With r2SCAN meta-GGA, we obtain for monoclinic TiTa4Mo (space group C2/m) (+0.75% uniaxial strain along [100]) (remark: without LO-TO splitting) a highest optical phonon frequency at Γ of 242 cm⁻¹.
Calculations on IrNiGeSi (space group Pmn21) with HSE06 hybrid DFT yield a N(E) within ~0.2 eV of EF of 0.117 states/eV per atom.
With GGA-PBEsol, we obtain for trigonal BaCaAg2P2 (space group P-3m1) an atomic volume of 22.4 Å^3/atom.
Calculations on Ag2NiSn (space group P4/mmm) (on the lattice of Cu2NiSn) with GGA-PBEsol yield a N(E) within ~0.2 eV of EF of 0.384 states/eV per atom, an average Fermi velocity of 7.965 10⁵ m/s, a maximum site-projected spin moment of 0.000 μB, an intraband plasma frequency ωp (isotropic average) of 7.378 eV, an intraband plasma energy for polarisation parallel to the basal plane of 7.705 eV and an intraband plasma energy for polarisation parallel to the c axis of 6.676 eV.
Calculations on TlSnBr3 (space group R-3) with DFT-LDA (remark: doubtful: it relaxed to a cell whose proportions differ from the given one's by over 8%) yield an atomic volume of 34.4 Å^3/atom.
With HSE06 hybrid DFT, we obtain for orthorhombic Rb4AuBr3 (space group Cmmm) a mass density of 3.739 g/cm3, an average nearest-neighbor distance ⟨dNN⟩ of 3.494 Å, a lattice parameter along the a axis of 9.938 Å, a lattice parameter b of 14.04 Å, a lattice parameter c of 4.955 Å and a mean distance between the rubidium site and the 6 closest atoms of 3.509 Å.
Calculations on tetragonal MgLu2Zn (space group P4/mmm) (on the lattice of MgLa2Zn) with HSE06 hybrid DFT yield a N(E) within ~0.2 eV of EF of 0.620 states/eV per atom and an average Fermi velocity of 5.533 10⁵ m/s.
Calculations on orthorhombic Ru4NiPdAl4 (space group Amm2) with DFT-LDA yield a N(E) within ~0.2 eV of EF of 1.095 states/eV per atom.
Calculations on rhombohedral Ca3Al2Te6 (space group R3) (-3% biaxial strain in the (0001) plane, other dimensions held) with DD-RSH-CAM yield a computed Eg (direct) of 2.124 eV.
With r2SCAN meta-GGA, we obtain for monoclinic Li4SO3H4 (space group Pm) an atomic volume of 9.5 Å^3/atom.
With AM05, we obtain for orthorhombic HfV2O (space group Cmmm) a magnetic moment per atom of 0.00 μ_B/atom.
With PET-OMat-S (machine-learned potential), we obtain for tetragonal VPt (space group P4/mmm) (+2% biaxial strain in the (001) plane, other dimensions held) a strain energy of 17.46 meV per atom and a half-trace of the in-plane stress tensor (compression negative) of 9.525 GPa.
Calculations on monoclinic Zn2WO4 (space group C2/c) with r2SCAN meta-GGA yield a mean bond length at the Zn site for 4-fold coordination of 2.173 Å.
Calculations on orthorhombic Sc4As3S (space group Cmmm) (+1% biaxial strain in the (001) plane) with DFT-LDA yield a N(E) within ~0.2 eV of EF of 0.238 states/eV per atom, a strain energy of 2.371 meV per atom and a half-trace of the in-plane stress tensor (compression negative) of 2.046 GPa.
Calculations on trigonal BeZn2SeTe2 (space group P3m1) with GGA-PBEsol yield a computed Eg of 0.85 eV.
Calculations on AlB2-type NbB2 (space group P6/mmm) (+1.6% biaxial strain in the (10-10) plane, other dimensions held) with GGA-PBEsol yield a computed Eg of 0.00 eV. As measured, unstrained NbB2 (P6/mmm) has a band gap of 0 eV (a metal, no gap).
Calculations on cubic LiTaOsGe (space group F-43m) with RPA@r²SCAN yield a heat of formation of -0.36 eV per atom.
With SG4, we obtain for monoclinic Li2Mg2InGaO6 (space group C2) a harmonic mean of the directional hole effective masses of 1.204 mₑ, a Hill-averaged shear modulus GH of 93.54 GPa, an isotropic Young's modulus in the Voigt–Reuss–Hill (VRH) scheme of 229.3 GPa, a maximum zone-centre vibrational frequency of the computational cell of 592.0 cm⁻¹, an enthalpy of mixing ΔH_mix from the Imm2 end members LiMgInO3 and LiMgGaO3 of 8.834 meV per atom and a ν_VRH of 0.226.
Calculations on ferroelectric lithium tantalate with HSE06 hybrid DFT yield a computed Eg (direct) of 5.393 eV. In the lab, LiTaO3 (R3c) shows a smallest direct gap of 4.9 eV (298 K).
With HSE06+BSE, we obtain for SnSiO4 (space group Cmmm) (+2% uniaxial strain along [001]) a BSE refractive index at 589 nm of 1.965.
Calculations on CaZnGa2 (space group R-3m) with PET-OMAD-S (machine-learned potential) yield a compression modulus of 49 GPa.
With DFT-LDA, we obtain for monoclinic Tl2Cu6Se3S (space group Cm) an atomic volume of 17.8 Å^3/atom.
With GGA-PBEsol, we obtain for NaLiBe2As2 (space group P-3m1) an elastic Debye temperature θD of 428.9 K.
Calculations on Mo3S3Se2Te (space group P3m1) with rVV10 yield a heat of formation of -0.47 eV per atom.
With r²SCAN+D3(BJ), we obtain for 1T-TiTe2 (space group P-3m1) (+4.5% shear strain between [1-100] and [11-20]) an average nearest-neighbor distance ⟨dNN⟩ of 2.742 Å, a minimum distance from Ti to its nearest neighbors of 2.742 Å and a maximum first-shell bond length around titanium of 2.781 Å.
With r²SCAN+D3(BJ), we obtain for hexagonal WVMo2S8 (space group P-6m2) (on the lattice of WHfMo2S8) a magnetic moment per atom of 0.08 μ_B/atom.
With HSE06+BSE, we obtain for CaZrO3 (space group R-3c) a BSE refractive index at 589 nm of 2.166. As measured, CaZrO3 (orthorhombic perovskite, Pnma) has a refractive index of 2.05 (at 589 nm, least principal value).
With rigid-ion Morse (force field), we obtain for orthorhombic calcium orthostannate (space group Pbam) (at 6 GPa) an atomic volume of 12.6 Å^3/atom. In the lab, Ca2SnO4 (Pbam) at ambient pressure shows a volume of 13.02 Å³/atom (diffraction).
With r²SCAN+rVV10, we obtain for CaGe3S4 (space group Pm) (-2.4% biaxial strain in the (010) plane) a strain energy of 6.340 meV per atom and a half-trace of the in-plane stress tensor (compression negative) of -2.132 GPa.
Calculations on cubic titanium aluminide (space group Pm-3m) (on the lattice of FeAl) with r²SCAN+SOC yield a N(E) within ~0.2 eV of EF of 0.615 states/eV per atom.
Calculations on TaRu5 (space group Cmmm) (on the lattice of TaNi5) with GGA-PBEsol yield a lowest ω_opt(Γ) (< 0 if imaginary) of 183.8 cm⁻¹.
With rVV10, we obtain for monoclinic sodium metaborate (space group C2/c) (remark: without LO-TO splitting) a highest optical phonon frequency at Γ of 1195 cm⁻¹.